## monoclinic SiAs in C2/m, at 6 GPa
rev-vdW-DF2 results
volume: 20.1 Å3/atom

## titanite-type CaGe2O5 in C2/c, -1% biaxial strain in the (001) plane
SevenNet-0 (machine-learned potential) results
volume: 11.7 Å3/atom
expt.: unstrained CaGe2O5 (P1): volume = 11.28 Å³/atom (diffraction)

## scandium yttrium aluminum nitride ScYAl2N4 in P2/m
LDA results
volume: 10.3 Å3/atom

## Mg3Zn2Te5 in I-4m2, +1.5% uniaxial strain along [001]
r2SCAN results
volume: 31.8 Å3/atom

## La-Rh-In compound LaRh2In3 in P6/mmm
PET-OMat-S (machine-learned potential) results
volume: 22.1 Å3/atom

## CdBeSSe in Pmn21, +2.4% biaxial strain in the (001) plane
SevenNet-0 (machine-learned potential) results
volume: 22.0 Å3/atom

## Ca2CdAl7 in P4mm
r2SCAN results
volume: 21.3 Å3/atom

## strontium magnesium silver silicide SrMgAgSi2 in I-4m2
PBEsol results
volume: 20.4 Å3/atom